First-principles data

Q: What does RPBE give for Ti2GeC MAX phase (P63/mmc, #194)?
A: The enthalpy of formation is -0.8 eV atom⁻¹.

Q: What does MS2 give for reedmergnerite (NaSi3BO8)?
A: The G_iso is 50.1 GPa, the isotropic Young's modulus is 123 GPa, the isotropic transverse contraction ratio is 0.227, the C11 is 226 GPa, the C12 is 12.2 GPa and the C13 is 51.0 GPa.

In experiments on KMo3O9 (C2/m), the volume is 13.59 Å³/atom (diffraction).
Task: estimate the r2SCANh result for red bronze KMo3O9 (C2/m).
Answer: V/N 14 A^3/atom

Experiment gives Tl (P63/mmc) a Debye temperature of 90 K.
Q: What does B3LYP give for hexagonal close-packed Tl?
A: The T_Debye is 76.7 K.

Measurements on Pb4FeSb6S14 (P21/c) find a volume of 23.81 Å³/atom (diffraction).
Q: What does PBE+D3 give for Pb4FeSb6S14 (P21/c) (remark: D3 may have made this false)?
A: The V/N is 23 A^3/atom.

Q: What does vdW-DF3-opt2 give for orthorhombic CrAs?
A: The bulk modulus is 96 GPa.

In the lab, Mn3O4 (I41/amd) shows an ordered moment of 4.2 μB (give or take 0.1, for Mn²⁺ on the tetrahedral site, the largest, at 10 K, by neutron diffraction, on a powder of the natural mineral).
Task: estimate the BLYP result for Mn3O4 (I41/amd).
Answer: site-resolved spin magnetic moment of Mn 3.77 μB

As measured, NiWO4 (P2/c) has a highest zone-centre phonon of 891 cm⁻¹ (wolframite, monoclinic, powder, Raman).
Task: estimate the revPBE+D3 result for monoclinic NiWO4 (P2/c, #13) (remark: D3 may have made this false; without LO-TO splitting).
Answer: ω_max(Γ) 829 cm⁻¹

As measured, BaMgF4 (Cmc21) has a shear modulus of 33.18 GPa (orthorhombic, 293 K, Hill average of single-crystal constants, ultrasonic pulse) and a Poisson's ratio of 0.269 (orthorhombic, 293 K, Hill average of single-crystal constants, ultrasonic pulse).
Task: estimate the PBEsol result for orthorhombic BaMgF4 (Cmc21, #36).
Answer: G_iso 31.2 GPa, isotropic Young's modulus 79.9 GPa, isotropic transverse contraction ratio 0.282, C11 142 GPa, C12 36.7 GPa and C13 66.4 GPa

Measurements on HoNiSb (F-43m) find a band gap of 0.15 eV (thermal activation gap).
Q: What does r2SCAN0 give for half-Heusler HoNiSb (remark: 4f levels left out)?
A: The calculated energy band gap is 1.1 eV.

Q: What does r2SCANh give for CdCr2Se4 spinel?
A: The enthalpy of formation is -0.9 eV atom⁻¹.

Q: What does revPBE+D3 give for chalcopyrite-type ZnSnSb2?
A: The enthalpy of formation is 0.1 eV atom⁻¹.